DFT results

Formula & Symmetry & System & Method & Theoretical band gap E$_{g}$ [eV] & measured \\
\hline
hexagonal zinc telluride & P6$_{3}$mc & +2.25% [0001]/[1$\bar{1}$00] shear strain & evGW0@r²SCAN & 2.6 & ZnTe (P63mc): band gap = 2.3 eV (nanostructure, micro-photoluminescence of single nanowires at room temperature) \\